DFT results

Li2CdSnSe4 (I-42m) was studied in DFT-r2SCAN, where its lowest zone-center optical phonon frequency (negative if imaginary) equals 56.46 cm-1.
Within DFT-PBEsol, rock-salt CaO (Fm-3m) (+1.6% uniaxial strain along [110]) is found to have a lowest zone-center optical phonon frequency (negative if imaginary) of 260.3 cm-1, an average high-frequency dielectric constant of 3.849 and a long-wavelength refractive index n∞ averaged over polarisation directions of 1.962. When unstrained CaO (Fm-3m) is measured, the electronic permittivity is 3.27. When unstrained CaO (lime, cubic, Fm-3m) is measured, the refractive index is 1.837 (at 589 nm).
Within vdW-DF2, gamma-InSe (R3m) (+1.12% shear strain between [1-100] and [11-20]) is found to have a lowest zone-center optical phonon frequency (negative if imaginary) of 35.96 cm-1.
Within r2SCAN+D4, Ba4SrO5 (barium strontium oxide) (I4/m, no. 87) (+2.25% shear strain between [110] and [001]) is found to have a lowest zone-center optical phonon frequency (negative if imaginary) of 75.60 cm-1, an average high-frequency dielectric constant of 3.838 and a long-wavelength refractive index n∞ averaged over polarisation directions of 1.959.
Within DFT-PBEsol, RbIrTe2 (rubidium iridium telluride) (P63/mmc, no. 194) is found to have a lowest zone-center optical phonon frequency (negative if imaginary) of 24.42 cm-1.
Within MACE-MPA-0 (machine-learned potential), TaAgGa2 intermetallic (P4/mmm, no. 123) is found to have a lowest zone-center optical phonon frequency (negative if imaginary) of 90.46 cm-1.
BaLa2Se3 (P-3m1) was studied in MACE-MPA-0 (machine-learned potential), where its lowest zone-center optical phonon frequency (negative if imaginary) equals 71.55 cm-1.
Within MACE-MPA-0 (machine-learned potential), La4Pd3O8 (I4/mmm) is found to have a lowest zone-center optical phonon frequency (negative if imaginary) of -48.20 cm-1.
Ta3Nb3As3Sb2P (C2, no. 5) was studied in DFT-r2SCAN, where its lowest zone-center optical phonon frequency (negative if imaginary) equals 83.61 cm-1.
Within PET-MAD-S 1.6 (machine-learned potential), BaMgCu2P2 (P-3m1) (+1% biaxial strain in the (11-20) plane) is found to have a lowest zone-center optical phonon frequency (negative if imaginary) of 82.82 cm-1.
TiNi2Si2 (titanium nickel silicide) (I4/mmm, no. 139) was studied in DFT-r2SCAN, where its lowest zone-center optical phonon frequency (negative if imaginary) equals 168.3 cm-1.
In2NP (P3m1, no. 156) (+1.5% biaxial strain in the (0001) plane, other dimensions held) was studied in DFT-r2SCAN, where its lowest zone-center optical phonon frequency (negative if imaginary) equals 45.05 cm-1.
Zr3Sn intermetallic (P63/mmc, no. 194) was studied in PET-OMAD-S (machine-learned potential), where its lowest zone-center optical phonon frequency (negative if imaginary) equals 69.86 cm-1.
D019 Fe3Ga (P63/mmc) (-0.8% biaxial strain in the (10-10) plane) was studied in DFT-r2SCAN, where its lowest zone-center optical phonon frequency (negative if imaginary) equals -48.50 cm-1.
Within DFT-PBEsol, Y3Co2Ga (P4/mmm) is found to have a lowest zone-center optical phonon frequency (negative if imaginary) of 66.18 cm-1.
Within DFT-r2SCAN, CsSrBiBr6 (cesium strontium bismuth bromide) (P312, no. 149) is found to have a lowest zone-center optical phonon frequency (negative if imaginary) of 13.64 cm-1, an average high-frequency dielectric constant of 2.892, a long-wavelength refractive index n∞ averaged over polarisation directions of 1.701 and a birefringence Δn (ne − no) of -0.093.
Within DFT-r2SCAN, wolframite-type NiMoO4 (+2% biaxial strain in the (010) plane, other dimensions held) (remark: not the ground state) is found to have a lowest zone-center optical phonon frequency (negative if imaginary) of 88.94 cm-1.
Within DFT-PBEsol, ZrTi2InB (P4/mmm) is found to have a lowest zone-center optical phonon frequency (negative if imaginary) of 115.0 cm-1.
InGa6P7 (indium gallium phosphide) (R3m, no. 160) (at 4 GPa) was studied in DFT-PBEsol, where its lowest zone-center optical phonon frequency (negative if imaginary) equals 38.50 cm-1.
Within PET-MAD-S 1.6 (machine-learned potential), CdHg3S4 (cadmium mercury sulfide) (R3m, no. 160) (at 0.5 GPa) is found to have a lowest zone-center optical phonon frequency (negative if imaginary) of 17.25 cm-1.
ScRhNiZn intermetallic (F-43m, no. 216) was studied in HSEsol, where its lowest zone-center optical phonon frequency (negative if imaginary) equals 173.2 cm-1.
CaMgGa2Al (I-4m2) was studied in MACE-MPA-0 (machine-learned potential), where its lowest zone-center optical phonon frequency (negative if imaginary) equals 84.77 cm-1.
Within DFT-r2SCAN, EuLa2O4I (P4/mmm) is found to have a lowest zone-center optical phonon frequency (negative if imaginary) of 43.92 cm-1.
Within rVV10, Hf4S5Te3 (Pm, no. 6) (+0.8% uniaxial strain along [100]) is found to have a lowest zone-center optical phonon frequency (negative if imaginary) of 18.40 cm-1.